Calculated properties

When As_P in monoclinic SrGeP2O8 in C2/c (substitution level 1/8) is calculated with r2SCAN+D3(BJ) (remark: doubtful: the cell isn't fully relaxed), the calculated widest gap near the Fermi level is 5.037 eV and the calculated gap between filled and empty levels is 5.037 eV. We ran GW (G0W0@r2SCAN) on rhombohedral Na2TiTeO6 in R3 and found that its calculated widest gap near the Fermi level is 5.111 eV and its calculated gap between filled and empty levels is 5.111 eV. We ran AK13 on O_i (q = 0) in orthorhombic In2Al5AsSb6 in Imm2 (simulation box of 28 atoms) and found that its calculated widest gap near the Fermi level is 1.492 eV and its calculated gap between filled and empty levels is 1.492 eV. When tetragonal ScOF (scandium oxyfluoride) in P41212 is calculated with DD-r2SCANH, the calculated widest gap near the Fermi level is 7.743 eV and the calculated gap between filled and empty levels is 7.743 eV. When v_Ru (q = 0) (site 2 of 3) in rhombohedral Ti2Ru3Sb2 in R3m (simulation box of 28 atoms) is calculated with r2SCAN+D3(BJ)-ATM, the calculated widest gap near the Fermi level is 0.259 eV and the calculated gap between filled and empty levels is 0.000 eV. We ran r²SCAN on In_Cd (site 2 of 2) in orthorhombic BeCd3O4 in Pmn21 (substitution level 1/12) and found that its calculated widest gap near the Fermi level is 0.752 eV and its calculated gap between filled and empty levels is 0.000 eV. We ran rev-vdW-DF2 on Pb5Cd2Se2Te5 in Cm and found that its calculated widest gap near the Fermi level is 0.224 eV and its calculated gap between filled and empty levels is 0.224 eV. When Ge_Mo in molybdite (molybdenum trioxide) (with 12.5% germanium) is calculated with DSH, the calculated widest gap near the Fermi level is 3.487 eV, the calculated gap between filled and empty levels is 3.487 eV, the net spin moment of the cell is 2 μB and the largest spin moment on one atom is 0.893 μB. Experiment gives undoped MoO3 (orthorhombic alpha-MoO3, Pnma) a band gap of 3.2 eV. When Ge_P in tetragonal ordered AlP0.25As0.75 in I-42m (substitution level 1/5) is calculated with DD-RSH-CAM, the calculated widest gap near the Fermi level is 1.378 eV. When Te_Zn (q = 0) (next to 2 S and 2 Te) in orthorhombic Zn3STe2 in C222 (simulation box of 24 atoms) is calculated with GW (G0W0@r2SCAN), the calculated widest gap near the Fermi level is 1.007 eV and the calculated gap between filled and empty levels is 1.007 eV. When Pb_Sb in rhombohedral SbSeCl in R-3m (substitution level 1/8) is calculated with HSE06+D3(BJ) (remark: doubtful: a missing or small moment may come from starting with too little spin, or none), the calculated widest gap near the Fermi level is 0.947 eV and the calculated gap between filled and empty levels is 0.000 eV. When v_I (q = 0) (site 2 of 2) in rhombohedral ThOI2 in R3m (simulation box of 28 atoms) is calculated with rMS-RPBEl, the calculated widest gap near the Fermi level is 1.840 eV and the calculated gap between filled and empty levels is 0.000 eV. When orthorhombic Tl2Au4S3 in Pmmn is calculated with HSE06, the calculated widest gap near the Fermi level is 1.713 eV and the calculated gap between filled and empty levels is 1.713 eV. When Tl2Au4S3 (phase not stated) is measured, the band gap is 1.63 eV (direct). When P substituting for S in spinel CdCr2S4 in Fd-3m (6.25% P) is calculated with HSEsol, the calculated widest gap near the Fermi level is 0.995 eV, the calculated gap between filled and empty levels is 0.000 eV, the net spin moment of the cell is 23 μB and the largest spin moment on one atom is 3.134 μB. As measured, undoped CdCr2S4 (spinel, Fd-3m) has an optical gap of 1.57 eV (absorption edge). When v_Mg (q = 0) (site 2 of 2) in orthorhombic MgS (magnesium sulfide) in Pmmn (simulation box of 72 atoms) is calculated with HSE06, the calculated widest gap near the Fermi level is 3.110 eV, the net spin moment of the cell is 2 μB and the largest spin moment on one atom is 0.407 μB. We ran HSE06 on v_I (q = 0) (site 1 of 2) in monoclinic Sr4GeTeI2 in P2/m (simulation box of 32 atoms) and found that its calculated widest gap near the Fermi level is 0.373 eV, its calculated gap between filled and empty levels is 0.373 eV, its net spin moment of the cell is 1 μB and its largest spin moment on one atom is 0.012 μB. We ran DD-PBE0 on Ba2GeAs2 in P21/c and found that its calculated widest gap near the Fermi level is 0.886 eV and its calculated gap between filled and empty levels is 0.886 eV. When orthorhombic CsPb2Cl5 in Immm is calculated with HSE06, the calculated widest gap near the Fermi level is 4.314 eV and the calculated gap between filled and empty levels is 4.314 eV. In experiments on CsPb2Cl5 (I4/mcm), the optical gap is 4.46 eV (powder, diffuse reflectance onset). When Pb_Ge in scheelite hafnium germanate (substitution level 1/4) is calculated with r²SCAN, the calculated widest gap near the Fermi level is 3.269 eV and the calculated gap between filled and empty levels is 3.269 eV. We ran MS2 on MgCdZn6S8 in P-42m and found that its calculated widest gap near the Fermi level is 2.444 eV and its calculated gap between filled and empty levels is 2.444 eV. We ran r2SCAN+rVV10+SOC on Sb_Bi (site 2 of 4) in monoclinic GeBi4S7 in Cm (substitution level 1/12) and found that its calculated widest gap near the Fermi level is 0.318 eV and its calculated gap between filled and empty levels is 0.318 eV. We ran MS0 on a 2D sheet of CaOCl and found that its calculated widest gap near the Fermi level is 4.117 eV and its calculated gap between filled and empty levels is 4.117 eV. We ran HSE06 on GaAs (gallium arsenide) and found that its calculated widest gap near the Fermi level is 1.360 eV and its calculated gap between filled and empty levels is 1.360 eV. Measurements on it find a band gap of 1.4 eV (zincblende). When monoclinic ZrSnS2Se2 in C2/m is calculated with r2SCAN0, the calculated widest gap near the Fermi level is 1.265 eV and the calculated gap between filled and empty levels is 1.265 eV.